Simulation summary

According to AM05, Ta2MnIn [P4/mmm] has a bulk modulus of 175 GPa.
At the DFT (r2SCAN) level, KGaPbS$_{4}$ [I$\bar{4}$] shows a bulk modulus of 19 GPa.
According to DFT (PBEsol), Ge2SiC [R3m] has a bulk modulus of 98 GPa.
At the MACE-MPA-0 (machine-learned potential) level, TiGeSe$_{4}$O$_{12}$ [P$\bar{1}$] shows a bulk modulus of 25 GPa.
At the DFT (PBEsol) level, K$_{5}$PtCuO$_{2}$ [P4/mmm] shows a bulk modulus of 23 GPa.
According to PET-MAD-S 1.6 (machine-learned potential), InGaPSb [P$\bar{4}$m2] has a bulk modulus of 56 GPa.
At the SevenNet-0 (machine-learned potential) level, Mn$_{3}$Se$_{4}$ [Fd$\bar{3}$m] (remark: not the ground state) shows a bulk modulus of 50 GPa.
At the PET-OMAD-S (machine-learned potential) level, SnSi$_{3}$CGe$_{3}$ [P3m1] shows a bulk modulus of 85 GPa.
According to PET-OMat-S (machine-learned potential), Co$_{4}$NiCu$_{3}$ [R$\bar{3}$m] has a bulk modulus of 179 GPa.
According to DFT (PBEsol), wurtzite cadmium monosulfide has a bulk modulus of 62 GPa. In the lab, it shows a bulk modulus of 62 GPa.
According to PET-MAD-S 1.6 (machine-learned potential), CsRb3P2Br10 [Pmm2] has a bulk modulus of 11 GPa.
At the DFT (r2SCAN) level, Ca$_{3}$GeSe$_{4}$ [P4/mmm] (with the lattice vectors of Ca$_{3}$SnSe$_{4}$) shows a bulk modulus of 44 GPa.
According to PET-OMat-S (machine-learned potential), Ba$_{2}$Ni$_{2}$Pd$_{2}$Sb$_{3}$ [I$\bar{4}$m2] (with the lattice vectors of Ba$_{2}$Pt$_{2}$Pd$_{2}$Sb$_{3}$) has a bulk modulus of 49 GPa.
According to SevenNet-0 (machine-learned potential), HgCdZn$_{2}$TeSe$_{3}$ [Pm] has a bulk modulus of 43 GPa.
According to DFT (r2SCAN), Cd$_{4}$BeSTe$_{4}$ [R3m] has a bulk modulus of 45 GPa.
At the MACE-MPA-0 (machine-learned potential) level, PbPtO3 [Cmcm, orthorhombic] (keeping the BaPtO3 lattice) shows a bulk modulus of 66 GPa.
At the SevenNet-0 (machine-learned potential) level, Ba$_{3}$In$_{2}$O$_{5}$Se [P4/mmm] shows a bulk modulus of 66 GPa.
According to PET-OMAD-S (machine-learned potential), Li$_{3}$VTe$_{4}$ [P$\bar{4}$3m] has a bulk modulus of 7 GPa.
According to PET-OMat-S (machine-learned potential), Hf$_{2}$Ta$_{3}$Si$_{4}$ [P2$_{1}$/c] has a bulk modulus of 179 GPa.
According to hybrid DFT (HSE06), LiAgScAlS4 [I-4] (on the lattice of LiAgAlGaS4) has a bulk modulus of 63 GPa.
According to DFT (r2SCAN), SrCaGeO4 [Cmcm] has a bulk modulus of 143 GPa.
At the PET-OMat-S (machine-learned potential) level, SnGe$_{7}$SeTe$_{7}$ [Cm] shows a bulk modulus of 30 GPa.
According to MACE-MPA-0 (machine-learned potential), Ni3Au [Pm-3m] has a bulk modulus of 173 GPa.
According to DFT (PBEsol), NiV$_{2}$S$_{4}$ [C2/m] (with the lattice vectors of NiAl$_{2}$S$_{4}$) has a bulk modulus of 60 GPa.
According to DFT (PBEsol), α-Sn [Fd-3m] has a bulk modulus of 42 GPa. In the lab, it shows a bulk modulus of 42.5 GPa (semiconducting form).
According to DFT (r2SCAN), HfMn$_{2}$Zn$_{3}$ [P4/mmm] (with the lattice vectors of HfTi$_{2}$Zn$_{3}$) has a bulk modulus of 82 GPa.
At the PET-MAD-S 1.6 (machine-learned potential) level, SrAgAl [P$\bar{6}$2m] (with the lattice vectors of SrAgIn) shows a bulk modulus of 34 GPa.
According to PET-OMat-S (machine-learned potential), Sr$_{2}$Ag$_{2}$MgO$_{2}$Se$_{2}$ [I4/mmm] has a bulk modulus of 66 GPa.
According to DFT (r2SCAN), IrAgNi$_{2}$Al$_{4}$ [R$\bar{3}$m] has a bulk modulus of 171 GPa.
According to rVV10, ε-indium(II) selenide [P$\bar{6}$m2] has a bulk modulus of 28 GPa. Measurements on InSe (3-layer polytype, R3m) find a bulk modulus of 24 GPa (single crystal, single-crystal X-ray diffraction under pressure).
At the PET-MAD-S 1.6+D3(BJ) (machine-learned potential) level, C$_{6}$H$_{8}$I$_{4}$Hg$_{2}$N$_{2}$ [P$\bar{1}$] shows a bulk modulus of 10 GPa.
According to PET-OMat-S (machine-learned potential), Nb$_{2}$Co$_{3}$ [I4/mmm] has a bulk modulus of 180 GPa.